formula & symmetry & theory & result & measured \\
\hline
tetragonal InNi4Yb7Ge12 & P4/m, tetragonal & r2SCAN & atomic volume 18.6 Å^3/atom & volume = 18.43 Å³/atom (293 K, diffraction) \\
Ag3MnSc3Se8 & R-3m & r2SCAN & formation energy -1.10 eV/atom & - \\
triclinic VHfMg2O6 & P1, triclinic & r2SCAN+U & effective density of states in the valence band at 300 K 6.3e+20 cm⁻³; VB1–VB2 splitting in the spin channel of the VBM 1.63 eV; magnitude of the VBM offset between spin channels 1.67 eV & - \\
rhombohedral SnAg3Te3 & R-3, rhombohedral & r2SCAN+rVV10 & band center ε_5s − EF of occupied Te states -11.21 eV; per-atom electron population of the occupied Te(5p) states 4.5; band center ε_5p − EF of occupied Te states -2.63 eV & - \\
RbBeTiS3 & Cmcm & r2SCAN & distance between the nearest beryllium and sulfur atoms 2.09 angstrom; distance between the nearest titanium and sulfur atoms 2.50 angstrom; distance between the nearest rubidium and sulfur atoms 3.31 angstrom & - \\
orthorhombic Pd2Mg5Ba & Immm, orthorhombic & r2SCAN & single-crystal elastic constant C44 15.7 GPa; single-crystal elastic constant C55 19.9 GPa; single-crystal elastic constant C66 27.1 GPa & - \\
orthorhombic BiSc5Sb4 & Immm, orthorhombic & r2SCAN+rVV10 & Sc 3d contribution to N(EF) in states per eV per Sc atom 0.20; Bi 6s contribution to N(EF) in states per eV per Bi atom 0.001; Bi 6p contribution to N(EF) in states per eV per Bi atom 0.096; Sb 5s contribution to N(EF) in states per eV per Sb atom 0.001; Sb 5p contribution to N(EF) in states per eV per Sb atom 0.077 & - \\
LaInSn2 & P4/mmm & r2SCAN & per-atom electron population of the occupied La(5d) states 2.4; band center ε_5d − EF of occupied La states -2.59 eV; per-atom electron population of the occupied La(4f) states 0.2; band center ε_4f − EF of occupied La states -1.15 eV; per-atom electron population of the occupied In(5s) states 1.3; band center ε_5s − EF of occupied In states -4.99 eV & - \\